First-principles data

Crystal  Space group  System  Functional  Result  expt.
Li3MgMo2Pd18  I4mm  -  SevenNet-0 (machine-learned potential)  V/N 15.2 Å3/atom  -
TeAsI  Pm  Pm order with 67% unlike pairs  RPA@r2SCAN  energy relative to the ordered P21/m structure 149.5 meV per atom  -
Ba2HFBr2  P-4m2  -  r²SCAN  hole effective mass mh* harmonically averaged over directions 1.935 m0  -
KMnVF6  P312  -  HSE  V/N 16.4 Å3/atom  -
Y8Fe2InGa5  I4/mmm  -  r2SCAN+rVV10  computed VBM–CBM gap 0.00 eV  -
LiSr2RuO6  I4/m  -  LDA  total magnetic moment per atom 0.00 Bohr magnetons per atom  -
beta-Y2NCl3  -  -1.2% uniaxial strain along [010]  PET-OMAD-S (machine-learned potential)  V/N 22.0 Å3/atom  unstrained Y2NCl3 (C2/m): volume = 21.86 Å³/atom (diffraction)
Ag3CuS2  I4_1/a  -1.6% biaxial strain in the (001) plane  r²SCAN  strong-absorption onset (α = 10 μm⁻¹) 2.058 eV; reflectance (589 nm) 34.86 %; refractive index at 589 nm 3.799; refractive index at 193 nm 1.809; k at 193 nm 1.695  -